DFT results

## Ga2Al2P3Sb in Pm, Zn substituting for Ga (next to 3 P and 1 Sb), 1 in 8
hybrid DFT (HSE06) results
calculated largest Eg near the Fermi energy: 0.747 eV
calculated energy gap between occupied and unoccupied states: 0.000 eV

## rhombohedral PS3Se4Y8 in R-3m, No. 166
DFT (r2SCAN) results
cell parameter a: 7.968 Å
c-axis lattice parameter: 19.90 Å

## Ti3Ir2Pt in P4/mmm, (110) surface, 8.1 Å film
r2SCAN+SOC results
remark: doubtful: it includes the strain energy of another functional's geometry
surface energy σ: 2.29 J m⁻²

## betaII-Li2MnO4Si
vdW-DF-cx results
largest atomic spin magnetic moment: 4.441 μ_B

## VCo8 in I4/mmm, neutral H interstitial, 27-atom cell
DFT (r2SCAN) results
remark: doubtful
largest displacement magnitude among host-lattice atoms: 0.077 Å

## rhombohedral AgBS2 in R3c, No. 161
DFT (r2SCAN) results
lowest photon energy hν with α ≥ 10 μm⁻¹: 2.759 eV
reflectivity R(λ = 589 nm): 20.28 %
n(589 nm): 2.639
Im(ñ) at 589 nm: 0.001
n(193 nm): 2.212
Im(ñ) at 193 nm: 1.160

## ScInCr2O8 in P-3m1
DFT (PBEsol) results
remark: doubtful
me*: 1.17 m₀

## cubic RuTa3 in Fm-3m, No. 225, (110) face, 9.0 Å film
hybrid DFT (HSE06) results
workfunction: 4.65 eV

## orthorhombic SiTi in Cmmm, No. 65, (100) face, 9.0 Å film
HSEsol results
remark: doubtful: it includes the strain energy of another functional's geometry
surface energy σ: 1.94 J m⁻²

## cubic Mg2RhZr in F-43m, No. 216, point defect Sn_Mg (next to 4 Mg and 4 Zr), 1 in 16
hybrid DFT (HSE06) results
mean density of states in a window of roughly ±0.4 eV centred on EF: 0.645 states/eV per atom

## rhombohedral NbO3Rb in R3m, No. 160
hybrid DFT (HSE06) results
me*: 1.26 m₀

## tetragonal ordered Mg0.5Zn0.5La2 in P4/mmm, No. 123, point defect Mg_Zn[0], 24-atom cell, from the pure elements
DFT (r2SCAN) results
formation energy: 0.52 eV

## tetragonal AuCa2Ga4Pd3 in P-4m2, No. 115, point defect V_Pd[0] (4-fold site), 30-atom cell
hybrid DFT (HSE06) results
mean density of states in a window of roughly ±0.4 eV centred on EF: 0.405 states/eV per atom

## La2TiIr4Ge3 in P-4m2, neutral Ir interstitial, 30-atom cell
AM05 results
mean density of states in a window of roughly ±0.4 eV centred on EF: 0.553 states/eV per atom

## monoclinic As2BiGa5InSb3 in Pm, No. 6
PET-MAD-S 1.6 (machine-learned potential) results
ΔEf: -0.23 eV atom⁻¹

## tetragonal Si2Ta2Zr in P4/mbm, No. 127, (100) face, 10.3 Å film
DFT (PBEsol) results
mean density of states in a window of roughly ±0.2 eV centred on EF: 0.727 states/eV per atom

## Sc4N2Se3 in C2/m
hybrid DFT (HSE06) results
cell parameter a: 12.51 Å
unit-cell edge length b: 3.681 Å
c-axis lattice parameter: 9.560 Å
theoretical density: 4.318 g/cm3
average nearest-neighbor distance: 2.230 Å
β angle of the conventional unit cell: 129.0 degrees

## orthorhombic AsAu3Ba6Sb2 in Immm, No. 71
optB88-vdW results
remark: doubtful
hole effective mass mh* harmonically averaged over directions: 0.444 m₀

## rhombohedral GeI2La2 in R-3m, No. 166
rVV10 results
average volume per atom: 37.9 Å³ per atom
measured: volume = 37.51 Å³/atom (diffraction)

## hexagonal Mn2Ni3Si in P63/mmc, No. 194, point defect Sn_Si, 1 in 6
HSE03 results
mean density of states in a window of roughly ±0.4 eV centred on EF: 0.352 states/eV per atom
spin polarisation near the Fermi level: -0.69 %
total spin moment ms of the cell: 56.66 μ_B
largest atomic spin magnetic moment: 4.253 μ_B

## monoclinic BrF2NaSn in P21/m, No. 11
DFT (PBEsol) results
cell parameter a: 6.570 Å
unit-cell edge length b: 4.032 Å
c-axis lattice parameter: 7.885 Å
theoretical density: 4.223 g/cm3
average nearest-neighbor distance: 2.363 Å
β angle of the conventional unit cell: 102.2 degrees

## Ag4In5, (100) thin film, about 10 Å thick
DFT (r2SCAN) results
workfunction: 4.09 eV

## monoclinic C2ClFLa2N4 in Pm, No. 6
DFT (PBEsol) results
εs: 13.8

## monoclinic Cr2Hf2N6NbTa in C2, No. 5
hybrid DFT (HSE06) results
remark: doubtful
ΔEf: -1.16 eV atom⁻¹